Simulation summary

r2SCAN meta-GGA predicts that Ge1 S3 Sn2 (P-3m1, No. 164) (remark: doubtful: it includes the strain energy of another functional's geometry) has a ΔEf of -0.3 eV/atom. DFT-LDA gives InAl3B4N8 (Pmm2) (remark: doubtful: it includes the strain energy of another functional's geometry) a ΔEf of -0.7 eV/atom. vdW-DF predicts that In1 N4 Sc2 Y1 (I-4m2, No. 119) (biaxially strained by +2.4% in the (110) plane) has a theoretical smallest direct gap of 0.602 eV. DFT (PBE) predicts that SnSb7 (R3m) (+0.5% uniaxial strain along [11-20]) has an atomic volume of 32 Å³/atom. As measured, ZrO2 (ZrO2 type, 7-coordinated, P21/c) has a bulk modulus of 210 GPa. DFT (PBE) gives t-ZrO2 a bulk elastic modulus of 167 GPa. r2SCAN meta-GGA gives Co3PbN (Pm-3m) an electronic DOS in a window of about ±0.2 eV centered on the Fermi energy of 0.296 states/eV per atom, a spin polarization around the Fermi energy of -48.49 % and a maximum site-projected spin moment of 1.384 μ_B. GFN1-xTB (tight binding) predicts that S7 Se1 W4 (R3m, No. 160) (biaxially strained by -1% in the (0001) plane) has an atomic volume of 17 Å³/atom. PBE+D4 gives H2 O1 (Cmc2_1, No. 36) (remark: doubtful: it includes the strain energy of another functional's geometry) a relative total energy (C2221 phase taken as zero) of -41.01 meV/atom. As measured, C1 O3 Rb2 (P21/c) has a volume of 17.98 Å³/atom (diffraction). DFT (PBEsol) gives C1 O3 Rb2 (P6_3/mcm, No. 193) an atomic volume of 17 Å³/atom. DFT (PBEsol) gives Ag2 Mn1 S4 Sn1 (I-42m, No. 121) a maximum site-projected spin moment of 4.085 μ_B. r2SCAN meta-GGA predicts that Ti3V2N5 (Immm) (-1.5% uniaxial strain along [100]) has a distance from vanadium to the furthest atom in its first coordination sphere of 2.099 Å and a mean transverse strain ε_trans of 0.405 %. MACE-MPA-0 (machine-learned potential) predicts that Mg2 O3 Zn1 (P3m1, No. 156) (P3m1 ordered phase, 33% dissimilar pairs) has an atomic volume of 12 Å³/atom. DFT (PBEsol) gives Al1 B1 Sb2 (R3m, No. 160) a min. optical phonon freq. at Γ (imag. as negative) of 55.14 cm-1. DFT (PBE) predicts that Cs1 Nd1 Te2 (R-3m, No. 166) has an electronic DOS in a window of about ±0.2 eV centered on the Fermi energy of 3.961 states/eV per atom, an average vF of 0.266 10⁵ m/s, a spin polarization around the Fermi energy of 100 % and a maximum site-projected spin moment of 3.220 μ_B. PET-MAD-S 1.6 (machine-learned potential) gives Ge1 Si1 Sn2 (R3m, No. 160) a bulk elastic modulus of 50 GPa. DFT (PBEsol) gives Co2 Ni3 Si10 (R-3m, No. 166) (biaxially strained by +0.8% in the (0001) plane) a strain perpendicular to the (0001) plane of -0.531 %. PBE+U gives B1 Eu6 Mg23 (Fm-3m, No. 225) a ΔEf of 0.0 eV/atom. In the lab, Ni1 Se1 (phase not stated) shows a density of 7.36 g/cm³. rev-vdW-DF2 predicts that Ni1 Se1 (P6_3mc, No. 186) has a ρ_calc of 6.159 g/cc, a mean NN distance of 2.301 Å, an a of 3.610 Å, a c-axis length of 6.576 Å and a shortest distance between nickel and a neighbouring atom of 2.301 Å. MACE-MPA-0 (machine-learned potential) predicts that Zn2HgSeTe2 (I-4m2) has a Hill-averaged shear modulus GH of 16.63 GPa, a Young's modulus (Voigt–Reuss–Hill average) of 44.15 GPa, a C11 of 71.78 GPa, a C12 of 21.60 GPa, a C13 of 36.31 GPa and a C33 of 52.05 GPa. MS2 gives Hf1 N2 Ta1 (P-6m2, No. 187) (remark: doubtful) an average vF of 4.917 10⁵ m/s. SCAN predicts that Cu3 Ni1 (Pm-3m, No. 221) (remark: doubtful: it includes the strain energy of another functional's geometry) has a ΔEf of 0.0 eV/atom. HSE06@PBE predicts that Mo3 Se8 W1 (Pmm2, No. 25) (biaxially strained by +1.5% in the (010) plane) has a theoretical energy band gap of 1.3 eV. DFT-LDA gives Al1 Au1 Te2 (P-3m1, No. 164) an electronic DOS in a window of about ±0.2 eV centered on the Fermi energy of 0.351 states/eV per atom and an average vF of 7.056 10⁵ m/s. DFT (PBE) gives Al1 O4 Ta1 (P-4m2, No. 115) a ΔEf of -2.7 eV/atom.